Calculations on InPS$_{3}$ (space group Immm) with r2SCAN meta-GGA yield an average volume per atom of 24.9 Å³ per atom.
With PET-OMAD-S (machine-learned potential), we obtain for rocksaline MgMoN$_{2}$ an average volume per atom of 9.6 Å³ per atom. In experiments on it, the volume is 9.68 Å³/atom (298 K, diffraction).
Calculations on Al$_{3}$NPAs (space group P3m1) (uniaxial [1-100] strain of -1%) with PET-OMAD-S (machine-learned potential) yield an E(ε) − E(0) of 0.537 meV/atom and an applied uniaxial stress (σ > 0 for tension) of -0.956 GPa.
With DFT-LDA, we obtain for Pb$_{2}$SeS (space group C2/m) a Debye temperature Θ$_{D}$ from the average sound velocity of 226.7 K.
With DFT (PBEsol), we obtain for strontium copper oxide (SrCu$_{2}$O$_{2}$) (space group I4$_{1}$/amd) (uniaxial [001] strain of -2%) an E(ε) − E(0) of 2.633 meV/atom and an applied uniaxial stress (σ > 0 for tension) of -2.951 GPa.
With HSE06 hybrid DFT, we obtain for InAl$_{3}$N$_{2}$As$_{2}$ (space group P3m1) (applied [1-100]–[11-20] shear of +1.2%) a calculated band gap of 0.00 eV.
With DFT-LDA, we obtain for ZrTiSe$_{2}$S$_{2}$ (space group P2/m) (remark: doubtful: it includes the strain energy of another functional's geometry) a formation energy referenced to the P2/m phases of ZrTiS$_{4}$ and ZrTiSe$_{4}$ of 10.01 meV/atom.
Calculations on In$_{3}$AlSb$_{3}$As (space group Pmm2) with DFT (PBEsol) (remark: without LO-TO splitting) yield a highest phonon wavenumber at q = 0 (without LO–TO splitting) of 305 cm⁻¹.
With DFT (PBEsol), we obtain for CaPN (space group P2$_{1}$/m) a mass density of 2.896 g/cm3, a mean nearest-neighbour (NN) spacing of 1.868 Å, a lattice parameter a of 5.034 Å, a b-axis lattice constant of 3.650 Å, a lattice parameter c of 5.410 Å and an angle β between the conventional lattice vectors a and c of 101.0 deg.
With DFT-LDA, we obtain for W3TaSe4Te4 (space group Pmm2) a calculated band gap of 0.00 eV.
Calculations on TaPt6Al (space group P4/mmm) with r2SCAN meta-GGA yield a ΔE$_{f}$ of -0.76 eV atom⁻¹.
With r2SCAN meta-GGA, we obtain for Ga$_{6}$P$_{3}$SbAs$_{2}$ (space group Cm) an electron band mass of 0.12 mₑ.
Calculations on Pb$_{4}$SSe$_{2}$Te (space group R3m) with r2SCAN+SOC yield an average volume per atom of 39.0 Å³ per atom.
Calculations on NbMo7 (space group P4/mmm) with r2SCAN meta-GGA yield a mean density of states in a window of roughly ±0.2 eV centred on E$_{F}$ of 0.489 states/eV per atom.
With r2SCAN meta-GGA, we obtain for LiScAuAl intermetallic (space group F-43m) a ΔE$_{f}$ of -0.71 eV atom⁻¹.
With DFT (PBEsol), we obtain for potassium rhodium telluride (KRhTe$_{2}$) (space group P-3m1) a calculated smallest direct gap of 0.799 eV.
Calculations on fluorite-type AuIn$_{2}$ with r2SCAN meta-GGA yield a ΔE$_{f}$ of -0.31 eV atom⁻¹. As measured, it has a formation enthalpy of -18 kcal/mol, or -0.26 eV/atom (298.15 K).
With MS1, we obtain for sodium gallium sulfide (NaGaS$_{2}$) (space group I4/mcm) a directional harmonic mean hole mass ⟨1/m$_{h}$*⟩⁻¹ of 0.954 mₑ.
Calculations on TiGeO$_{4}$ (space group I-4m2) with r2SCAN meta-GGA yield a lattice parameter a of 3.708 Å, a lattice parameter c of 9.628 Å, a mass density of 4.627 g/cm3, a mean nearest-neighbour (NN) spacing of 1.897 Å, a minimum first-shell distance around Ti of 1.925 Å and a d$_{max}$ from Ti to its first coordination shell of 2.010 Å.
Calculations on CuCNSe (space group P6$_{3}$mc) with DFT (PBEsol) yield a directional harmonic mean hole mass ⟨1/m$_{h}$*⟩⁻¹ of 0.515 mₑ, a Hill shear modulus of 14.84 GPa, an aggregate Young's modulus Y (VRH) of 40.33 GPa, an elastic stiffness coefficient c$_{11}$ of 52.56 GPa and an elastic stiffness coefficient c$_{12}$ of 31.91 GPa.
Calculations on potassium lithium antimonide (K$_{2}$LiSb) (space group F-43m) with MACE-MPA-0 (machine-learned potential) yield a Hill shear modulus of 2.65 GPa, an aggregate Young's modulus Y (VRH) of 7.64 GPa, an elastic stiffness coefficient c$_{11}$ of 34.05 GPa, an elastic stiffness coefficient c$_{12}$ of 14.30 GPa, an elastic stiffness coefficient c$_{44}$ of 0.62 GPa and a Poisson's ratio from the Hill-averaged bulk and shear moduli of 0.439.
Calculations on In2BNP2 (space group Cm) (on the lattice of Ga2BNP2) with HSE06 hybrid DFT (remark: doubtful) yield a calculated band gap of 0.38 eV.
Calculations on Ba$_{2}$MgIn$_{3}$ intermetallic (space group Cm) (under an applied pressure of 2 GPa) with MACE-MPA-0 (machine-learned potential) (remark: without LO-TO splitting) yield a highest phonon wavenumber at q = 0 (without LO–TO splitting) of 215 cm⁻¹.
Calculations on orthorhombic barium silicide (space group Pnma) (-0.8% isotropic strain within the (010) plane) with r2SCAN meta-GGA (remark: doubtful) yield an orientationally averaged electronic relative permittivity ε$_{r}$,∞ of 10.49 and an orientationally averaged refractive index in the long-wavelength limit of 3.238.